Calculated properties

At the HSE level, TaMgO₂N (space group Cc) shows a calculated energy gap of 4.16 eV.
At the HSE level, Cs₃SbS₂F₄ (space group Pc) shows a calculated energy gap of 2.58 eV.
At the GGA-PBE level, Cr3CoPt4 (space group P4/mmm) shows a calculated energy gap of 0.00 eV.
According to HSE, Ge₄SbAsTe₄ (space group R3̄m) has a calculated energy gap of 0.00 eV.
At the HSE level, BaAu₂O₂ (barium gold oxide) (space group I4₁/amd) shows a calculated energy gap of 2.63 eV.
According to an optimally tuned hybrid with spin-orbit coupling, demicheleite-(I) (BiSI) has a calculated energy gap of 1.94 eV. In the lab, it shows a band gap of 1.63 eV (band-edge photoluminescence peak at room temperature).
According to HSE, Li₄H₇N₃ (space group P1) has a calculated energy gap of 5.44 eV.
According to DD-r²SCANH with spin-orbit coupling, Mg₂ZnBeSe₄ (magnesium zinc beryllium selenide) (space group I4̄) has a calculated energy gap of 4.12 eV.
According to HSE, monoclinic GeAs has a calculated energy gap of 1.02 eV. When it is measured, the band gap is 0.8 eV (monoclinic layered, single crystal, 77 K, scanning tunnelling spectroscopy).
At the HSE level, CsNa₂Pb₂Cl₇ (cesium sodium lead chloride) (space group I4/mmm) shows a calculated energy gap of 3.16 eV.
According to HSE, K₄Nb₂S₁₁ (potassium niobium sulfide) (space group C2) has a calculated energy gap of 2.38 eV.
At the r²SCAN level, Lu₂Ba₃O₅S (space group P4/mmm) shows a calculated energy gap of 3.28 eV.